rhombohedral ZnSiN2 (zinc silicon nitride) (R-3m, No. 166) (at 8 GPa) was studied in r²SCAN, where its calculated smallest direct gap equals 3.600 eV.
InAl3P4 (P-4m2) (at 0.5 GPa) was studied in GGA-PBEsol, where its volume equals 21.5 Å³/atom.
cubic AgScIrPt (F-43m, No. 216) was studied in HSE, where its calculated band gap equals 0.00 eV.
Within PET-OMAD-S (machine-learned potential), cubic CaGa2O4 (calcium gallate) (Fd-3m, No. 227) (remark: without LO-TO splitting) is found to have a top optical phonon of 678 cm-1.
Sn3GeO8 (P-4m2) (-2% biaxial strain in the (110) plane) was studied in GGA-PBEsol (remark: without LO-TO splitting), where its top optical phonon equals 771 cm-1.
orthorhombic TiO2 (titanium dioxide) (Pna2_1, No. 33) (+1% uniaxial strain along [010]) was studied in PET-OMAD-S (machine-learned potential), where its volume equals 24.1 Å³/atom. When unstrained TiO2 (P42/mnm) is measured, the volume is 10.39 Å³/atom (300 K, diffraction).
Within HSE, Nb3Au (P4/mmm) is found to have a density of states within about 0.2 eV of the Fermi level of 0.621 states/eV per atom and a mean Fermi velocity of 5.078 10⁵ m/s.
CsAuF6 (R-3) (-3% biaxial strain in the (10-10) plane) was studied in GGA-PBEsol, where its energy relative to the unstrained cell equals 2.952 meV/atom and its mean in-plane stress, positive in tension equals -0.909 GPa.